Calculated properties

When 1:2 ordered perovskite barium nickel niobate is calculated with r2SCAN+U, the enthalpy of formation is -3.05 eV per atom.
When rubidium hexafluorozirconate [Fm-3m] is calculated with DFT-r2SCAN, the mean atomic volume is 19.0 Å³/atom. As measured, Rb2ZrF6 (P-3m1) has a volume of 17.60 Å³/atom (diffraction).
We ran DFT-r2SCAN on intermetallic Ba3In2Pb2 [Immm] and found that its mean atomic volume is 39.5 Å³/atom.
When cesium sodium iron fluoride (Cs2NaFeF6) [Fm-3m] is calculated with PBEsol+U+V, the PBEsol+U+V d-orbital weight at the VBM is 25 %, the mean linear-response U is 4.78 eV and the metal–ligand Hubbard ⟨V⟩ (LR) is 1.64 eV.
We ran DFT-HSE06 on BeSiN2 [Cm] and found that its magnetic moment is 0.00 μB/atom.
When rocksalt thulium nitride is calculated with DFT-PBE, the enthalpy of formation is -1.80 eV per atom. As measured, TmN (Fm-3m) has a formation enthalpy of -334 kJ/mol (rock salt).
When La2PI2 [P-3m1] is calculated with r2SCAN+rVV10, the enthalpy of formation is -1.83 eV per atom.
When CuK2P2O7 [P-421m] is calculated with r2SCAN+rVV10, the enthalpy of formation is -2.23 eV per atom.
We ran r2SCAN+U+rVV10 on Co2IBr2Cl [P2221] and found that its mean atomic volume is 29.9 Å³/atom.
We ran r2SCAN+rVV10 on manganese phosphorus triselenide [R-3] and found that its enthalpy of formation is -0.50 eV per atom.
When LaPbSbO6 [P6322] is calculated with DFT-r2SCAN, the enthalpy of formation is -2.03 eV per atom.
We ran r2SCAN+U on titanium(III) fluoride [Cmmm] and found that its mean atomic volume is 15.4 Å³/atom. Experiment gives TiF3 (R-3c) a volume of 14.53 Å³/atom (diffraction).
We ran DFT-r2SCAN on sodium silver oxide (NaAg6O8) [Fm-3m] and found that its enthalpy of formation is -0.28 eV per atom.
When chalcopyrite SnMgP2 is calculated with DFT-PBE, the density ρ is 3.33 g cm⁻³, the E_hull (compound itself excluded from the hull) is 8 meV/atom and the cohesion energy is 3.24 eV per atom.
We ran r2SCAN+rVV10 on rubidium beryllium oxide (Rb2Be2O3) [Cmce] and found that its modulus of rigidity (G) is 21 GPa and its Young modulus is 56 GPa.
When BaPd2Si2 [I4/mmm] is calculated with DFT-PBE, the density ρ is 6.22 g cm⁻³, the E_hull (compound itself excluded from the hull) is 54 meV/atom, the cohesion energy is 4.34 eV per atom and the DOS at the Fermi level is 0.58 per eV per atom.
We ran r2SCAN+D4 on silver trifluoromethanesulfonate [R-3] and found that its density ρ is 3.35 g cm⁻³ and its E_hull (compound itself excluded from the hull) is 128 meV/atom.
We ran DFT-r2SCAN on AgSO4 [C2/c] and found that its max. atomic moment is 0.47 μ_B, its magnetic polarization J is 0.00 T and its min(E_non-FM) − E_FM is -10 meV per magnetic atom.
When LiSbSiO5 [C2/c] is calculated with DFT-r2SCAN, the density ρ is 4.24 g cm⁻³ and the cohesion energy is 5.16 eV per atom.
When cesium hexafluorozirconate [P-3m1] is calculated with DFT-PBEsol, the magnetic moment is 0.00 μB/atom.
When intermetallic Sc2MgAl [Fm-3m] is calculated with DFT-r2SCAN, the density ρ is 2.82 g cm⁻³, the E_hull (compound itself excluded from the hull) is -18 meV/atom, the cohesion energy is 3.64 eV per atom and the DOS at the Fermi level is 0.61 per eV per atom.
When copper monosulfide [Pa-3] (spin-restricted) is calculated with DFT-PBE, the density ρ is 4.90 g cm⁻³ and the cohesion energy is 3.38 eV per atom. Measurements on CuS (P63/mmc) find a density of 4.6 g/cm³ (288 to 298 K) and a cohesive energy of 670.2 kJ/mol (298.15 K, atomisation enthalpy at 298 K).
When M'-lutetium tantalate is calculated with DFT-HSE06, the calculated direct gap E_g^dir is 6.11 eV.
When Se8S2Cl4 [P1] is calculated with r2SCAN+rVV10, the density ρ is 3.51 g cm⁻³, the E_hull (compound itself excluded from the hull) is 113 meV/atom and the cohesion energy is 2.44 eV per atom.
When mercury aluminum oxide (HgAl2O4) [I-4] is calculated with DFT-PBE, the calculated direct gap E_g^dir is 1.92 eV.
When LiCuBe5 [P-6m2] is calculated with DFT-r2SCAN, the density ρ is 3.04 g cm⁻³, the E_hull (compound itself excluded from the hull) is 19 meV/atom, the cohesion energy is 3.54 eV per atom and the DOS at the Fermi level is 0.11 per eV per atom.
We ran DFT-r2SCAN on copper manganese iron sulfide (CuMnFeS3) [Cm] and found that its mean atomic volume is 19.0 Å³/atom.
We ran DFT-PBE on erbium iridium boride (Er2Ir5B2) [R-3m] and found that its enthalpy of formation is -0.75 eV per atom.
We ran DFT-r2SCAN on cesium manganese fluoride (CsMn2F5) [I422] and found that its magnetic moment is 0.00 μB/atom.
When Sn2BiSe2I3 [P21/c] is calculated with r2SCAN+rVV10, the density ρ is 6.03 g cm⁻³, the E_hull (compound itself excluded from the hull) is 19 meV/atom and the cohesion energy is 2.89 eV per atom.
We ran DFT-r2SCAN on ytterbium ruthenium phosphide (YbRu2P2) [I4/mmm] and found that its modulus of rigidity (G) is 99.7 GPa and its Young modulus is 243 GPa.
When L21 InAg2Sc is calculated with DFT-r2SCAN, the enthalpy of formation is -0.34 eV per atom.